Computed values

Formula & Symmetry & System & measured & Functional & Remark & Result \\
\hline
cubic antiperovskite Mg3SbN & - & - & - & r²SCAN & - & density ρ 4.24 g/cm^3; E_hull (compound itself excluded from the hull) -35 meV/atom; energy of cohesion 3.25 eV per atom \\
AgInGa14O24 & P1, No. 1 & - & - & r²SCANh & - & calculated band gap including spin-orbit coupling 1.45 eV; density ρ 6.08 g/cm^3; E_hull (compound itself excluded from the hull) 49 meV/atom \\
MgZr3C2N2 & I4/mmm, No. 139 & (100) face & - & r²SCAN & - & surface energy per unit area 1.49 J/m² \\
Fe2W2O9 & Cmmm, No. 65 & - & - & r²SCAN & - & maximum on-site magnetic moment 3.68 Bohr magnetons; saturation magnetisation μ_0M_s 0.00 T; absolute spin polarisation at the Fermi level 0.00 %; energy change from FM to the most stable non-FM ordering -170 meV per magnetic atom \\
LaCeSn6 & Fm-3m, No. 225 & - & - & r²SCAN & - & density ρ 7.62 g/cm^3; E_hull (compound itself excluded from the hull) 9 meV/atom; energy of cohesion 3.97 eV per atom; total DOS at the Fermi energy 0.72 per eV per atom \\
CsPaO3 & Pm-3m, No. 221 & - & - & r²SCAN & - & Wulff-averaged surface energy 0.81 J/m²; flatness of the crystal's equilibrium form 1; particle elongation (Gibbs–Wulff construction) 1; equilibrium crystal shape (ECS) sphericity Ψ 0.94; 5 nm particle formation energy -3.186 eV per atom \\
Rb2CoSi3O9 & P-1, No. 2 & - & - & r²SCAN+U & - & E_f -2.46 eV per atom \\
KLaTe2 & R-3m & - & - & HSE & - & calculated band-gap energy 2.20 eV \\
Ir3OsSb3Te2S3 & R3, No. 146 & - & - & HSE & - & calculated lowest direct bandgap 1.88 eV; calculated band gap including spin-orbit coupling 1.30 eV \\
Rh2Ir2Cu & R-3m & - & - & r²SCAN & - & E_f 0.03 eV per atom \\
PbO & Pnma & - & PbO (P4/nmm): smallest direct gap = 2.84 eV (300 K, optical absorption) & HSE & - & calculated lowest direct bandgap 2.81 eV \\
Cu16SnSi7O24 & P1, No. 1 & - & - & B3LYP & - & E_f -1.62 eV per atom \\
MnGa15As15Se & R3m, No. 160 & - & - & r²SCAN & - & average volume per atom 22.9 Å³ per atom \\
La3SnC & Pnma, No. 62 & - & - & r²SCAN & - & E_f -0.55 eV per atom \\
NaCa3SiS3 & I-43m, No. 217 & - & - & r²SCAN & - & E_f -1.77 eV per atom \\
MoZn4In8Sn3P15O & Pm, No. 6 & (011) face & - & r²SCAN & - & surface energy per unit area 0.85 J/m² \\
Ti4Ge2C3 & R-3m & (01-18) surface & - & r²SCAN & - & surface energy per unit area 1.59 J/m² \\
YAgBi22Al8O48 & P1, No. 1 & - & - & r²SCANh & - & calculated band-gap energy 1.84 eV \\
Hf2Ti & P63/mmc & (10-14) surface, slab: large & - & r²SCAN & - & adsorption energy E_ads of Cl at the r2SCAN level -2.87 eV; adsorption energy of OH calculated with the r²SCAN functional -2.64 eV; ΔE(Cl*) − ΔE(OH*) computed with r2SCAN -0.23 eV \\
LiTi2N3 & Fddd, No. 70 & - & - & r²SCAN & - & density ρ 4.30 g/cm^3; E_hull (compound itself excluded from the hull) 14 meV/atom; energy of cohesion 5.82 eV per atom \\
Ca3SbN & Pm-3m, No. 221 & (211) face & - & r²SCAN+rVV10 & - & surface energy per unit area 1.21 J/m² \\
alpha-NaVO3 & C2/c, No. 15 & - & - & r²SCAN & - & shear modulus G 21 GPa; Young's modulus of elasticity 52 GPa \\
V14N15 & R-3m, No. 166 & - & - & r²SCAN & - & density ρ 6.23 g/cm^3; energy of cohesion 5.98 eV per atom; total DOS at the Fermi energy 0.246 per eV per atom \\
BaRuO3 & P321 & - & - & r²SCAN & - & calculated band-gap energy 0.55 eV \\
TbNiSn & Pnma, No. 62 & (101) face & - & r²SCAN & - & r2SCAN E_ads(CH4, molecular) -0.28 eV \\
LuCl2 & P63/mmc & - & - & r²SCAN+D4 & - & barrier height for layer gliding 0.73 meV Å⁻²; interlayer sliding barrier (at the harder gap if there are two) 0.73 meV Å⁻² \\
Sc2Co5NiB & I4mm, No. 107 & - & - & r²SCAN & - & E_f -0.25 eV per atom \\
Ca3FeO4 & Cm, No. 8 & - & - & r²SCAN & the magnetic order is undecided & net spin moment 0.00 μB per atom \\
La6(NH2)2As5 & P2_1/c, No. 14 & - & - & r²SCAN+D4 & - & net spin moment 0.00 μB per atom \\
SrZnSi & P63/mmc & - & - & DFT-LDA & - & average volume per atom 22.4 Å³ per atom \\
V6CN & P4_2nm, No. 102 & - & - & r²SCAN & - & average volume per atom 11.6 Å³ per atom \\
Zr2NTe2 & P-3m1, No. 164 & - & - & r²SCAN & - & average volume per atom 22.2 Å³ per atom \\